Computed values

| Formula | Space group | Case | Method | Remark | Result | observed |
|---|---|---|---|---|---|---|
| cubic perovskite SnSrO3 | - | ε_[111] = +1%, uniaxial | DFT-LDA | - | hole eff. mass (directional harmonic avg.) 1.085 m_0 | - |
| ordered Ge0.5Si0.5O2 | #3 | ε_[001] = -1%, uniaxial | GGA-PBEsol | doubtful | hole eff. mass (directional harmonic avg.) 4.465 m_0 | - |
| AgNaIBr | #160 | - | rSCAN | - | hole eff. mass (directional harmonic avg.) 0.876 m_0 | - |
| ordered W0.5Mo0.5Se0.5Te1.5 | #156 | ε_biax = +0.5% in the (0001) plane | DFT-LDA | - | hole eff. mass (directional harmonic avg.) 1.285 m_0 | - |
| AlYN2 | #123 | - | GGA-PBE | - | hole eff. mass (directional harmonic avg.) 0.176 m_0; modulus of rigidity (Hill average) 130.7 GPa; Young's modulus E in the Hill approximation 313.1 GPa; elastic constant C11 353.7 GPa; elastic constant C12 60.72 GPa | - |
| TaSbO5 | #107 | - | GGA-PBEsol | doubtful | hole eff. mass (directional harmonic avg.) 1.438 m_0 | - |
| 27R-SiC | - | ε_biax = +3% in the (0001) plane | GFN1-xTB (tight binding) | - | hole eff. mass (directional harmonic avg.) 0.761 m_0; strain-induced change in total energy 29.46 meV per atom; average in-plane normal stress (+ tensile, − compressive) 13.23 GPa | unstrained SiC (4H, P63mc): hole mass 1 m_e (density-of-states) |
| Al2NP | #187 | - | r²SCAN+rVV10 | - | hole eff. mass (directional harmonic avg.) 1.299 m_0 | - |
| AlGa5N6 | #157 | - | r²SCAN | - | hole eff. mass (directional harmonic avg.) 0.478 m_0 | - |
| cuprite (Cu2O) | - | shear strain of +3% between the [001] and [110] directions | GGA-PBE | doubtful | hole eff. mass (directional harmonic avg.) 0.450 m_0 | unstrained Cu2O (cuprite, Pn-3m): hole mass 0.66 m_e (cyclotron resonance) |
| Sr3ZrTi2O9 | P-3m1 | +1.5% shear strain between [11-20] and [0001] | WC | - | hole eff. mass (directional harmonic avg.) 1.156 m_0; strain-induced change in total energy 1.054 meV per atom; shear component of the stress tensor 1.794 GPa | - |
| Mg2AlTaO6 | Fm-3m | - | GGA-PBEsol | doubtful | hole eff. mass (directional harmonic avg.) 1.401 m_0 | - |
| Ge3Si11 | R3m | -0.5% uniaxial strain along [0001] | revTPSS | doubtful: the gap is so narrow that the bands may be inverted | hole eff. mass (directional harmonic avg.) 0.203 m_0 | - |
| In2Pb3O5F2 | #139 | - | GGA-PBE | - | hole eff. mass (directional harmonic avg.) 0.797 m_0 | - |
| ordered Al2Hf0.5Ti0.5O5 | #38 | ε_biax = -1.2% in the (001) plane | r²SCAN | - | hole eff. mass (directional harmonic avg.) 1.024 m_0 | - |
| ordered In0.75Ga0.25Te | #156 | ε_biax = -2% in the (0001) plane | TASK | - | hole eff. mass (directional harmonic avg.) 0.310 m_0 | - |
| α-PbO2-type TiO2 | - | ε_biax = +2% in the (100) plane, all other strains zero | GFN1-xTB (tight binding) | - | hole eff. mass (directional harmonic avg.) 1.321 m_0; strain-induced change in total energy 7.896 meV per atom; average in-plane normal stress (+ tensile, − compressive) 6.639 GPa | unstrained TiO2 (anatase, I41/amd): hole mass 0.8 m_e (298 K) |
| 2H-ScCuO2 | - | - | GGA-PBE | doubtful | hole eff. mass (directional harmonic avg.) 1.875 m_0 | - |
| ordered SnS1.25Se0.75 | #156 | - | PBE+D3(BJ) | doubtful: the gap is so narrow that the bands may be inverted | hole eff. mass (directional harmonic avg.) 0.596 m_0 | - |
| ordered Sr0.5Ca0.5TiO3 | #121 | shear strain of +1.5% between the [100] and [001] directions | GGA-PBEsol | doubtful | hole eff. mass (directional harmonic avg.) 2.143 m_0 | - |
| ordered Ta0.5Nb0.5AsO5 | #6 | in the TaNbV2O10 lattice | r²SCAN | - | hole eff. mass (directional harmonic avg.) 1.766 m_0 | - |
| LaTaO4 | P-4m2 | - | GGA-PBEsol | - | hole eff. mass (directional harmonic avg.) 3.545 m_0 | - |
| HfSiO4 | P-421m | at 10 GPa | DFT-LDA | - | hole eff. mass (directional harmonic avg.) 2.068 m_0 | - |
| In2CaAsP | #186 | - | PBE+D4 | doubtful: the gap is so narrow that the bands may be inverted | hole eff. mass (directional harmonic avg.) 0.065 m_0 | - |
| α-PbO | - | - | rev-vdW-DF2 | doubtful | hole eff. mass (directional harmonic avg.) 2.500 m_0 | - |
| InGa2AlO6 | R3 | +1.5% uniaxial strain along [0001] | GGA-PBEsol | doubtful | hole eff. mass (directional harmonic avg.) 1.425 m_0 | - |
| B3PSb2 | #156 | ε_biax = +1% in the (0001) plane | DFT-LDA | - | hole eff. mass (directional harmonic avg.) 0.237 m_0 | - |
| ordered Mg0.75Zn0.25O | #156 | - | r²SCAN | - | hole eff. mass (directional harmonic avg.) 1.084 m_0 | - |
| SnGe3O8 | Immm | -2.4% uniaxial strain along [010] | PBE+D3 | - | hole eff. mass (directional harmonic avg.) 1.327 m_0 | - |
| CSi2O6 | #21 | - | GGA-PBEsol | doubtful | hole eff. mass (directional harmonic avg.) 2.422 m_0 | - |
| TiGe3O8 | #12 | - | r²SCAN | - | hole eff. mass (directional harmonic avg.) 1.445 m_0 | - |
| calcite-type CdCO3 | - | ε_biax = +1.5% in the (10-10) plane, all other strains zero | GGA-PBE | doubtful | hole eff. mass (directional harmonic avg.) 1.834 m_0 | - |